Formula; Symmetry; Functional; Result; measured
Ca2InZn6; P-3m1, no. 164; r²SCAN; "absorption of a small sphere in water (400 to 700 nm) 16 μm²/μm³; absorption of a small sphere in water (700 to 1350 nm) 2.5 μm²/μm³"; -
AlMg5Sc2; Amm2, no. 38; r²SCAN; "reflectance (450 nm) 53 %; reflectance (550 nm) 60 %; reflectance (633 nm) 63 %; reflectance (650 nm) 63 %"; -
AgO4P; C2/c, no. 15; r²SCAN; "mean Bader charge (Ag) 1.35 e; mean Bader charge (P) 3.85 e; mean Bader charge (O) -1.30 e"; -
C6H2Cl3NO2; P-1; r²SCAN+rVV10 shifted to the HSE06 gap; "onset of direct absorption at 1 per μm 3.51 eV; calculated onset above band gap 0.02 eV; onset of direct absorption at 10 per μm 3.66 eV; direct absorption at 589 nm 0.00 per μm; efficiency of an ideal solar cell 0.5 μm thick by direct absorption 1.2 %"; -
CaMn8S16; P-3m1; r²SCAN+rVV10; net magnetic moment 1.04 μB/atom; -
Ag2Br6Cs2Pd; C2/m, no. 12; r²SCAN+rVV10; "mean Bader charge (Cs) 0.85 e; mean Bader charge (Ag) 0.45 e; mean Bader charge (Pd) 0.40 e; mean Bader charge (Br) -0.50 e"; -
F5Mn6O7; C2, no. 5; r²SCAN+U; largest spin moment within a sphere 3.37 μB; -
COS; R3m, no. 160; r²SCAN+rVV10 shifted to the HSE06 gap; "refractive index at 589 nm (across c) 1.52; refractive index at 589 nm (along c) 2.26"; COS (R3m): refractive index 1.574 (film, at 670 nm, 50 K, two-angle laser interferometry)
CuFeNi; Imm2, no. 44; r²SCAN + SOC; "magnetic anisotropy constant 0.26 MJ/m³; magnetic anisotropy energy 0.027 meV per magnetic atom; magnetic anisotropy field 0.52 T; magnetic hardness parameter 0.46; bound on the energy product 304 kJ/m³; spin magnetisation 1.25 T"; -
Ba3Pd2Sn4; C2/m, no. 12; r²SCAN; "mean Bader basin volume (Ba) 29.8 Å³; mean Bader basin volume (Pd) 30.5 Å³; mean Bader basin volume (Sn) 35.4 Å³"; -
PrS3Sc; Pnma, no. 62; r²SCAN; formation energy -2.32 eV/atom; -
Na3PdH4; Pmn21; r²SCAN; "colour CIELAB (L*) 65; colour CIELAB (a*) -7; colour CIELAB (b*) 30; colour CIELAB (C*) 31"; -